Calculations on Al (Fm-3m) (-0.5% uniaxial strain along [110]) with PET-MAD-S 1.6 (machine-learned potential) yield a mean atomic volume of 15.9 Å³/atom. As measured, unstrained Al (Fm-3m) has a volume of 16.41 Å³/atom (diffraction).
With PBE, we obtain for cubic KTaO3 a mean atomic volume of 13.0 Å³/atom. When it is measured, the volume is 12.69 Å³/atom (298 K, diffraction).